Simulation summary

compound	space group	case	measured	method	remark	result
NiCu$_2$Al	No. 10	-	-	DFT-PBE	without LO-TO splitting	highest phonon wavenumber at q = 0 (without LO–TO splitting) 316 cm⁻¹
Pt$_2$Si	No. 139	(001) biaxial strain, ε$_∥$ = +3%, ε$_⊥$ = 0	-	PET-MAD-S 1.6 (machine-learned potential)	without LO-TO splitting	highest phonon wavenumber at q = 0 (without LO–TO splitting) 280 cm⁻¹
Ca3GeN	Pm-3m	-	-	vdW-DF-C09	-	D(E) averaged from about 0.2 eV below to about 0.2 eV above E$_F$ 0.738 states/eV per atom
NbSiC$_2$	No. 115	-	-	SevenNet-0 (machine-learned potential)	without LO-TO splitting	highest phonon wavenumber at q = 0 (without LO–TO splitting) 690 cm⁻¹
Ti$_3$NbH$_8$	No. 221	-	-	DFT-PBE	-	D(E) averaged from about 0.4 eV below to about 0.4 eV above E$_F$ 0.447 states/eV per atom
NaSbF$_6$	No. 225	P = 5 GPa	-	GLLB-SC	-	calculated min. direct gap 9.870 eV
NbMo$_3$	No. 10	-	-	DFT (r2SCAN)	-	Poisson's ratio ν$_H$ in the Hill approximation 0.312; polycrystalline P-wave velocity 6.312 km/s; speed of sound (shear waves, polycrystal) 3.302 km/s; θ$_D$^el 435.2 K
Li2AuGa	F-43m	-	-	DFT (r2SCAN)	-	D(E) averaged from about 0.2 eV below to about 0.2 eV above E$_F$ 0.285 states/eV per atom; average v$_F$ 10.82 10⁵ m/s
ScInN$_2$	No. 156	-	-	PW91+SOC	-	electron band mass 0.21 m_e
tetragonal BaO$_2$	No. 139	-	-	DFT (r2SCAN)	-	calculated band-gap energy 2.62 eV
MgZnSe$_2$	No. 156	biaxial ε$_∥$ = -1%, (0001) plane	-	DFT-PBEsol	-	electron band mass 0.13 m_e
defect chalcopyrite HgGa2Te4	I-4	-	-	DFT-PBE	-	cell volume per atom 33.7 Å3/atom
Al$_3$NP$_2$	No. 156	biaxial ε$_∥$ = -1.6%, (11$\bar{2}$0) plane	-	DFT (r2SCAN)	-	cell volume per atom 16.5 Å3/atom
TiWRuC	No. 187	keeping the HfWRuC lattice	-	DFT-PBEsol	-	D(E) averaged from about 0.2 eV below to about 0.2 eV above E$_F$ 0.590 states/eV per atom
SnZnSe$_2$	No. 115	-	-	DFT-PBEsol	without LO-TO splitting	highest phonon wavenumber at q = 0 (without LO–TO splitting) 181 cm⁻¹
NbMo	No. 221	-	-	optB88-vdW	-	D(E) averaged from about 0.2 eV below to about 0.2 eV above E$_F$ 0.598 states/eV per atom; average v$_F$ 8.366 10⁵ m/s; VRH shear modulus G 80.70 GPa; Hill Young's modulus E$_H$ 215.7 GPa; polarization-averaged intraband plasma energy 8.324 eV; orientation-averaged ρλ product 6.309 10⁻¹⁶ Ω m²
C	Fd-3m	at 10 GPa	C (Fd-3m) at ambient pressure: volume 5.67 Å³/atom (diffraction)	non-SCC DFTB (tight binding)	-	cell volume per atom 5.6 Å3/atom
AlB2-type VB$_2$	-	-	volume 7.82 Å³/atom (diffraction)	SevenNet-0 (machine-learned potential)	-	cell volume per atom 7.9 Å3/atom
GaAl$_2$N$_3$	No. 139	uniaxial [100] strain of +3%	-	DFT-PBEsol	without LO-TO splitting	highest phonon wavenumber at q = 0 (without LO–TO splitting) 719 cm⁻¹
cristobalite-type BAsO$_4$	-	P = 10 GPa	-	DFT (LDA)	-	electron band mass 0.59 m_e
NbN	No. 189	-	NbN (Fm-3m): plasma energy 8.89 eV (film, Drude-Lorentz fit to a published dielectric function), plasma energy 7.17 eV (film, 295 K, Drude-Lorentz fit to published optical spectra)	DFT-PBEsol	-	D(E) averaged from about 0.2 eV below to about 0.2 eV above E$_F$ 0.145 states/eV per atom; polarization-averaged intraband plasma energy 3.138 eV; Drude ħω_p (ab-plane component) 3.153 eV; unscreened plasma frequency along c 3.109 eV; orientation-averaged ρλ product 30.67 10⁻¹⁶ Ω m²; in-plane ρλ product 30.13 10⁻¹⁶ Ω m²
AuAg$_2$Sn	No. 156	-	-	SevenNet-0 (machine-learned potential)	-	elastic tensor component C$_{44}$ 8.22 GPa; Poisson's ratio ν$_H$ in the Hill approximation 0.455; polycrystalline P-wave velocity 2.643 km/s; speed of sound (shear waves, polycrystal) 0.757 km/s; θ$_D$^el 94.28 K
TaVN	No. 129	-	-	DFT (r2SCAN)	-	ρ(300 K) 14.1 uOhm cm
GaAu	No. 129	-	-	SCAN	doubtful	average v$_F$ 9.073 10⁵ m/s